Sn₆Si₃Ge in R3m, +1% [112̄0] uniaxial strain, lateral dimensions fixed / MACE-MPA-0 (machine-learned potential) (remark: without LO-TO splitting) / highest optical phonon frequency at Γ 296 cm^-1
FeB-type TiSi, (001) biaxial strain, ε = +1% / DFT-PBEsol (remark: without LO-TO splitting) / highest optical phonon frequency at Γ 450 cm^-1
SrMgPdGe₂ in I4̄m2, [100], [001] shear strain component = +4.5% / PET-OMat-S (machine-learned potential) (remark: without LO-TO splitting) / highest optical phonon frequency at Γ 272 cm^-1
ε-TiO, (0001) biaxial strain, ε = +3% / GFN1-xTB (tight binding) (remark: without LO-TO splitting) / highest optical phonon frequency at Γ 427 cm^-1
In₃GaSb₄ in R3̄m / PET-OMat-S (machine-learned potential) (remark: without LO-TO splitting) / highest optical phonon frequency at Γ 113 cm^-1
K₄SSe in C2/m, with the lattice vectors of Tl₄SSe / r2SCAN+rVV10 (remark: without LO-TO splitting) / highest optical phonon frequency at Γ 255 cm^-1
Au3N in Pm-3m / HISS (remark: without LO-TO splitting) / highest optical phonon frequency at Γ 495 cm^-1
Pb₂Fe₂OS₂F₂ in I4/mmm, at 4 gigapascals / DFT-r2SCAN (remark: without LO-TO splitting) / highest optical phonon frequency at Γ 561 cm^-1
BaPdLiIn in R3m / DFT-r2SCAN (remark: without LO-TO splitting) / highest optical phonon frequency at Γ 375 cm^-1
SnCdSeTe in Pmn2₁ / r2SCAN+rVV10 (remark: without LO-TO splitting) / highest optical phonon frequency at Γ 131 cm^-1
MgLa2TiO6 in C2/m, -1.2% uniaxial strain along [001] / DFT-PBEsol (remark: without LO-TO splitting) / highest optical phonon frequency at Γ 722 cm^-1 [observed: unstrained MgLa2TiO6 (P21/c): highest zone-centre phonon = 722.2 cm⁻¹ (powder, Raman)]
TaTiC in P31m / SevenNet-0 (machine-learned potential) (remark: without LO-TO splitting) / highest optical phonon frequency at Γ 571 cm^-1